DFT results

Calculations on Mn2Pd12BiSb (manganese palladium bismuth antimonide) (#139) (non-spin-polarized) with DFT (r2SCAN) yield a density of states N(E) averaged over approximately E_F ± 0.4 eV of 1.307 states/eV per atom and an energy relative to the FM-initialized state of 3263 meV per Mn atom.
With PET-OMAD-S (machine-learned potential), we obtain for SrMoWS6 (strontium molybdenum tungsten sulfide) (#12) a S-wave velocity of the polycrystalline material of 1.928 km s⁻¹ and a Debye temperature (elastic) of 227.2 K.
Calculations on the Nb-Cu-Al compound NbCu3Al8 (#21) (at 12 GPa) with DFT (PBEsol) yield a density of states N(E) averaged over approximately E_F ± 0.4 eV of 0.328 states/eV per atom.
Calculations on Cs2F2I4V (#139) with DFT (PBEsol) (remark: doubtful) yield a harmonic mean of the directional hole effective masses of 4.517 m_0.
With r2SCAN+rVV10, we obtain for the Co-Ni-Pd compound CoNiPd2 (#187) a cell volume per atom of 12.9 A^3/atom.
With HSE06+D3(BJ), we obtain for GaCl3 (gallium chloride) (#14) (at 8 GPa) a computed band gap E_g of 4.57 eV.
Calculations on the Cr-Au compound CrAu3 (#221) (biaxially strained by +2% in the (001) plane, cell otherwise fixed) with DFT (PBEsol) yield an orbital magnetic moment of the most magnetic element of -0.036 Bohr magnetons, an energy relative to the unstrained structure of 12.15 meV/atom and a mean in-plane stress σ_∥ (positive = tensile) of 5.784 GPa.
Calculations on MnO8PbSb2 (#65) (lattice fixed to that of MnSnSb2O8) with SevenNet-l3i5 (machine-learned potential) yield a G_Hill of 54.72 GPa, an E_VRH of 148.5 GPa, a Voigt-Reuss-Hill Poisson ratio ν_VRH of 0.357, a speed of sound (longitudinal, polycrystalline) of 5.905 km s⁻¹, a S-wave velocity of the polycrystalline material of 2.786 km s⁻¹ and a Debye temperature (elastic) of 402.9 K.
Calculations on Ni4GaSn2Sb (I4/mmm) with DFT (PBEsol) yield a cell volume per atom of 16.6 A^3/atom.
Calculations on Ca8H8SeTe3 (#12) with hybrid DFT (HSE06) yield a computed band gap E_g of 2.06 eV.
As measured, UPtGa5 (P4/mmm) has an ordered moment of 0.25 μB (for U). With PBEsol+SOC, we obtain for the U-Pt-Ga compound UPtGa5 (#123) (remark: not the ground state; doubtful) a largest local magnetic moment (spin contribution) of 0.629 Bohr magnetons.
Calculations on the Ta-W-Ir-Ni compound TaWIrNi5 (#38) with PET-OMat-S (machine-learned potential) yield a G_Hill of 100.7 GPa, an E_VRH of 266.1 GPa, a Voigt-Reuss-Hill Poisson ratio ν_VRH of 0.322, a speed of sound (longitudinal, polycrystalline) of 5.235 km s⁻¹, a S-wave velocity of the polycrystalline material of 2.685 km s⁻¹ and a Debye temperature (elastic) of 384.4 K.
Calculations on Ru2NiGe2 (ruthenium nickel germanide) (#107) with MACE-MPA-0 (machine-learned potential) yield a bulk elastic modulus of 219 GPa.
Calculations on Sr2LaTaO6 (strontium lanthanum tantalum oxide) (#148) with DFT (r2SCAN) yield a median photon energy hν for optical transitions of 8.614 eV.
Calculations on As4SnS8 (F-43m) (at 4.5 GPa) with DFT (r2SCAN) yield an energy at which optical absorption first reaches 10 per micrometre of 1.831 eV, a reflectivity at 589 nm of 37.50 %, a n(589 nm) of 3.988, an extinction coefficient at 589 nm of 0.802, a n(193 nm) of 1.535 and an extinction coefficient at 193 nm of 2.382.
Calculations on Be2Cd3S3Te2 (#119) with hybrid DFT (HSE06) yield a computed band gap E_g of 1.46 eV.